* CsCl-type WTa: PET-OMAD-S (machine-learned potential) formation energy per atom -0.07 eV per atom
* cubic ordered Sn$_{0.125}$Si$_{0.875}$ [No. 215], under biaxial strain of +1% in the (001) plane, other dimensions fixed: PET-OMAD-S (machine-learned potential) (remark: without LO-TO splitting) maximum zone-center phonon frequency (no LO-TO splitting) 466 cm^-1
* wurtzite AlSb: HSE06@PBE calculated band gap 1.60 eV; vs experiment: AlSb (zincblende, F-43m): band gap = 1.62 eV
* GaBNP [R3m]: HSE06@PBE calculated band gap 1.66 eV
* MoS$_2$, isolated sheet: GGA-PBEsol hole eff. mass (directional harmonic avg.) 0.562 m_e, average in-plane Young's modulus of the sheet 134.2 N/m
* tetragonal SnPbF$_4$: HSE06@PBE calculated smallest valence-to-conduction band gap at the same k-point 4.245 eV; vs experiment: SnPbF4 (fluorite, Fm-3m): band gap = 3.5 eV (quenched to room temperature)
* trigonal LuLaO$_3$ [No. 156]: r²SCAN calculated smallest valence-to-conduction band gap at the same k-point 4.900 eV; vs experiment: LuLaO3 (Pnma): optical gap = 5.6 eV (at an unstated temperature, on a single crystal)
* monoclinic Zn$_3$MgSSe$_3$ [No. 6], (001) biaxial strain, ε = +1%: DFT-LDA electron effective mass 0.12 m_e